DFT results

coronene (C24H12), at 1 GPa by SCC-DFTB+LJ (tight binding) -> calculated band-gap energy 2.73 eV; vs experimental value: C24H12 (P21/c): optical gap = 2.8 eV (film, 100 nm, electron energy-loss spectroscopy)
AuAlSiO4 (space group I-4) by DFT-PBEsol -> heat of formation -2.13 eV per atom
CaSr2PdO5 (space group Immm), on the lattice of BaSr2PdO5 by DFT-r2SCAN -> average nearest-neighbour interatomic distance 2.217 Å, ⟨dNN⟩ (Ca site, 10-fold coordination) 2.901 Å
C5H8Cl8V2O5 (space group P2_1/c) by r²SCAN+D3(BJ) -> hole eff. mass (directional harmonic avg.) 5.302 m_e, polycrystalline shear modulus in the Voigt-Reuss-Hill approximation 4.35 GPa, VRH-averaged elastic modulus E 11.44 GPa, polycrystalline Poisson's ratio ν (Hill average) 0.315